First-principles data

r²SCAN, for its lowest face predicts that TiV4W8Hg2 (P2_1/m) has a surface energy γ of 0.36 J/m2 and a work function of 4.25 eV.

derived from HSE06, and from the study of self-trapping (r²SCAN, with the carrier's self-interaction removed), with any spin-orbit correction predicts that AgB3O5 (P21212) has a calculated band gap (including any spin-orbit correction) minus the self-trapped hole level depth of 2.57 eV.

r²SCAN gives RbBiO3 (R-3) an E_f of -1.26 eV atom⁻¹.

a hybrid's calculation of manganese's light (HSE06 ΔSCF on r²SCAN+U's structure, scaled to measurement) gives Sr2CdF6 (I4/mmm) a photon energy of Mn(II) emission of 2.33 eV.

r²SCAN predicts that CaWB4 (Cmmm) has an E_f of -0.38 eV atom⁻¹.

r²SCAN gives Ca12Al14O33 (P1) a crystallographic density D_x of 2.68 g/cm^3, an E_compound − E_competing phases of 15 meV/atom and a cohesive energy of 6.16 eV atom⁻¹. In the lab, Ca12Al14O33 (I-43d) shows a density of 2.69 g/cm³.

r²SCAN predicts that ScHf3Zr2C4N2 (Pmma) has an average volume per atom of 12.4 A^3/atom.

r²SCAN gives the (30-1) surface of CrAl2C2 (C2) a surface energy of 1.72 J/m2.

r²SCAN gives Y2AuAlO5 (P31m) a shear modulus μ of 40 GPa and a Young's modulus of elasticity of 110 GPa.

r²SCAN predicts that LiBeSnPN4 (Pc) has a crystallographic density D_x of 4.56 g/cm^3, an E_compound − E_competing phases of 14 meV/atom and a cohesive energy of 4.63 eV atom⁻¹.

r²SCAN predicts that the (201) surface of CoAl (P213) has a surface energy of 2.22 J/m2.

r²SCAN predicts that Ti3Ir2SnO (Fd-3m) has a calculated VBM–CBM gap of 0.00 eV.

r²SCAN gives AgPbRu2O7 (Imma) an E_f of -1.01 eV atom⁻¹.

r²SCAN predicts that the (011) surface of SrLaZnTaO6 (Pc) has a surface energy of 1.17 J/m2.

HSE06 with spin-orbit coupling gives TlBiS2 (R-3m) a HSE06 direct–fundamental gap difference including SOC of 0.00 eV and an E_g(HSE06) − E_g(HSE06+SOC) of 0.58 eV.

r²SCAN gives the (01-12) surface of Sc3TiTa4C8 (R-3m) (slab: large) a r²SCAN adsorption energy of O of -0.32 eV, an OH adsorption energy using the regularized-restored SCAN (r²SCAN) functional of -0.27 eV and a ΔE(O*) − ΔE(OH*) computed with r2SCAN of -0.04 eV.